Compound & Space group & Case & Functional & Result & measured \\
\hline
CaH$_6$RuSr & #216 & reaction: release_H2 & the RPA on a reaction (on r2SCAN's orbitals) & energy to give off H2 by the RPA 1.82 eV per molecule & - \\
B$_2$FeO$_6$V & #148 & transition: Curie & HSE06 fit to orders, Monte Carlo & Curie temperature by the fit to orders in HSE06 148 K & - \\
Al2SiC2 & P3m1 & - & the learned potential PET-MAD, at its own relaxed structure and not DFT's & volume in a learned potential, at its own relaxed structure 11.94 Å³ per atom; formation energy in a learned potential, at its own relaxed structures -0.127 eV per atom; energy above rivals in a learned potential, at its own relaxed structures 86 meV per atom & - \\
O$_2$Si & #206 & - & r2SCAN0 & volume 12.5 Å³/atom & O2Si (P3221): volume 12.56 Å³/atom (diffraction) \\
BeLu$_2$O$_4$ & #70 & - & DFT-HSE06 & calculated least direct gap 5.09 eV & - \\
IrMgRh$_2$YZn & #36 & - & DFT-r2SCAN & volume 16.8 Å³/atom & - \\
Al$_3$InN$_4$ & #33 & - & DFT-r2SCAN & formation energy -1.23 eV/atom & - \\
wurtzite InSb & #186 & - & r2SCAN+rVV10 & formation energy -0.19 eV/atom & InSb (F-43m): formation enthalpy -30.5 kJ/mol, or -0.158 eV/atom (298.15 K) \\
MgRu$_2$Se$_5$ & #12 & - & r2SCAN+rVV10 & formation energy -0.60 eV/atom & - \\
Mo$_2$SiTi & #131 & (112) slab & DFT-r2SCAN & surface energy 2.45 J/m2 & - \\
BCo$_3$ & #82 & - & DFT-r2SCAN & shear modulus 105 GPa; Young's modulus 275 GPa & BCo3 (amorphous): Young's modulus 176.5 GPa (293 K) \\
Y6Rh5Cu & Cmmm & (010) surface, another cut & DFT-r2SCAN & work function 3.42 eV & - \\
BBiMnY$_2$ & #2 & - & r2SCAN+rVV10 & formation energy -0.48 eV/atom & - \\
BBaO$_4$Y & #38 & - & DFT-HSE06 & formation energy -3.18 eV/atom & - \\
Cs2MnBr4 & P42/nnm & - & DFT-r2SCAN & formation energy -1.68 eV/atom & - \\
O$_7$Sc$_8$ & #13 & - & DFT-r2SCAN & formation energy -2.92 eV/atom & - \\
Nd2Tb4O8(O2) & P21/c & - & r2SCAN+rVV10 & formation energy -3.59 eV/atom & - \\
Li8Nb8WMo9B54 & P31m & - & DFT-HSE06 & calculated band gap 0.00 eV & - \\
Cr$_2$F$_9$O$_3$ScW$_2$ & #155 & (0001) slab & r2SCAN+U & surface energy 0.91 J/m2 & - \\
AuBaTe$_3$Y & #63 & - & r2SCAN+rVV10 & volume 31.6 Å³/atom & - \\
Li2Ti2VN5 & Cm & - & DFT-r2SCAN & volume 9.2 Å³/atom & - \\
SrCdGa4O8 & Imm2 & - & DFT-r2SCAN & calculated band gap 2.89 eV & - \\
Ba$_2$ClMnO$_7$Si$_2$ & #100 & - & DFT-HSE06 & net magnetic moment 0.00 μB/atom & - \\
Hg$_2$O$_5$Zn$_3$ & #4 & - & r2SCAN+rVV10 & volume 13.5 Å³/atom & - \\
TiPt3Sb5 & C2/m & - & r2SCAN+rVV10 & volume 22.1 Å³/atom & - \\
Bi$_2$SbSe$_5$ & #10 & - & r2SCAN+rVV10 & formation energy -0.35 eV/atom & - \\
F$_5$MnMo & #1 & - & r2SCAN+U & density 3.98 g/cm³ & - \\
CsGaTe$_2$ & #122 & - & DFT-HSE06 & net magnetic moment 0.00 μB/atom & - \\
AlNb$_6$Ni & #200 & (211) slab & DFT-r2SCAN & work function 3.95 eV & - \\
Mn4Ga5Al4Si2 & P-1 & double counting: fixed, bands: pbesol, kelvin: 600 & PBEsol+DMFT at 600 K with a fixed double counting, paramagnetic & paramagnet's gap by DMFT 0.0 eV; mass enhancement by DMFT 2.37; electronic heat capacity coefficient γ by DMFT, per formula unit 62.3 mJ/(mol K²); paramagnet's largest lasting local moment along one axis by DMFT 1.30 μB; largest instantaneous local moment along one axis by DMFT 2.28 μB & - \\
BGaMn & #47 & - & DFT-r2SCAN & calculated band gap 0.00 eV & - \\
FeHfMn$_3$Nb & #186 & double counting: fixed, bands: r2scan, kelvin: 600 & r2SCAN+DMFT at 600 K with a fixed double counting & magnetic ions' share of the states at the poorer edge of the gap by DMFT, taken as 0 if there is no gap or a wide band sets it 0.00 % & - \\